Formula & Symmetry & Case & Method & Result & experimental value \\
\hline
Hf2SnGeO8 & Cmmm & - & DFT (r2SCAN) & cell parameter a 6.636 Å; lattice constant b 6.700 Å; unit-cell edge length c 6.247 Å & - \\
(111)-oriented vacancy-ordered double perovskite HfCs$_{2}$Cl$_{6}$ surface & - & d$_{slab}$ = 11.9 Å & DFT-PBEsol & calculated direct gap E$_{g}$,dir 4.192 eV & bulk HfCs2Cl6 (Fm-3m): optical gap 5.6 eV (powder, photoluminescence excitation maximum of the intrinsic 375 nm emission) \\